Ta17SbN30 in Amm2, neutral missing N atom by r²SCAN → M_tot(with vacancy) − M_tot(pristine) 0.00 μB
LiAgCdGeS4 in I-4 by r²SCAN → total magnetic moment per atom 0.0 μB per atom
Y5Ga4 intermetallic in Pnma by r²SCAN → total magnetic moment per atom 0.0 μB per atom
manganese bismuth sulfide Mn3Bi2S2 in I213 by r²SCAN → E_f -0.4 eV/atom
Ti3TaN2 in Cmcm by r²SCAN → crystal density 7.76 g/cm^3, energy above the convex hull of competing phases 64 meV atom⁻¹, atomization energy per atom 6.60 eV/atom, DOS at E_F 0.40 per eV per atom
Ti8GeSi7 in P-1 by r²SCAN → elastic shear modulus 102 GPa, elastic modulus 250 GPa
Cs3ErAs2 in Pccm by r²SCAN → cell volume per atom 43 Å³ per atom
Pr2MgPdO6 in P21/c by the study of doping limits (r2SCAN, against HSE06's band edges) → n-type doping limit below the CBM 1.09 eV, p-type Fermi level limit above E_v 0.95 eV
BiSb3Te6 in R-3m by r2SCAN+D4 → total magnetic moment per atom 0.0 μB per atom
GeS in Pmc21 by r²SCAN → total magnetic moment per atom 0.0 μB per atom
In4TeSe3 in P3m1 by r2SCAN+rVV10 → bulk modulus K 26 GPa
Gd15MnO24 in C2 by r²SCAN (remark: the magnetic order is undecided) → total magnetic moment per atom 0.4 μB per atom
Mg12Be12Al3Si22P47 in P1, no spin by LAK → E_f -0.4 eV/atom
CdMg8Na7OF23 in Pm by HSE06 → theoretical E_gap with SO coupling 4.90 eV
actinium nickel arsenide AcNi2As2 in Pnma by r²SCAN → E_f -0.9 eV/atom
SrLi2SiO4 in Ama2 by HSE06 → theoretical direct gap E_g^dir 6.70 eV, crystal density 3.59 g/cm^3, energy above the convex hull of competing phases 44 meV atom⁻¹
(211) Mg2Cu6Na4As4S13 surface in I-42m by r²SCAN (remark: may be polar) → surface energy γ 0.4 J m-2
Th2Cu3Ag in P6/mmm, (10-11) surface by r²SCAN → WF 3.4 eV
nickel cobalt telluride Ni3CoTe8 in R-3, (10-11) surface plane by r²SCAN → surface energy γ 0.3 J m-2
ScTaB3 in Cmcm, no spin by r²SCAN → crystal density 8.24 g/cm^3, atomization energy per atom 6.97 eV/atom, DOS at E_F 0.269 per eV per atom
Sn2Ga4Cu3Ni8Ge2 in Pm by r²SCAN → E_f -0.2 eV/atom
Hf5Ca12GeO24 in P-1 by a hybrid's calculation of manganese's light (HSE06 ΔSCF on r2SCAN+U's structure, scaled to measurement) → photon energy of Mn(II) emission 1.59 eV
(001) ZnSr2O2Cl2 surface in I4/mmm by HSE06, with the vacuum from r2SCAN → ionization energy of the lowest-energy surface (HSE06) 5.28 eV, depth of the HSE06 conduction band minimum below the vacuum level 1.92 eV
InNb2Ti4B10S2 in P-6m2 by r²SCAN → crystal density 5.30 g/cm^3, energy above the convex hull of competing phases 30 meV atom⁻¹, atomization energy per atom 6.38 eV/atom, DOS at E_F 0.22 per eV per atom
potassium niobium oxide KNb2O4 in Pmmn by r²SCAN → crystal density 4.71 g/cm^3, energy above the convex hull of competing phases 33 meV atom⁻¹, atomization energy per atom 6.17 eV/atom, DOS at E_F 0.31 per eV per atom
RuTeS in P21/c by r²SCAN → r2SCAN high-frequency relative permittivity 16.47
TaCo5 in Pmmn by r²SCAN (remark: the magnetic order is undecided) → max. atomic moment 1.81 μB, μ_0M_s 1.13 T, absolute spin polarisation at the Fermi level 40 %, ferromagnetic stabilization energy relative to the lowest competing magnetic order 2 meV per magnetic atom
CaNi12Ge3As4 in P-6 by GGA-PBEsol → E_f -0.4 eV/atom
Sc3NaB4Sb2 in P-3m1 by r²SCAN → elastic shear modulus 69 GPa, elastic modulus 169 GPa
SrTe2O7 in P212121 by r²SCAN → E_f -1.5 eV/atom
tantalum chromium germanide Ta11CrGe24 in C222 by r²SCAN → cell volume per atom 16 Å³ per atom
lead hafnium zirconium nitride Pb2Hf2ZrN3 in I4/mmm by r²SCAN → E_f -1.2 eV/atom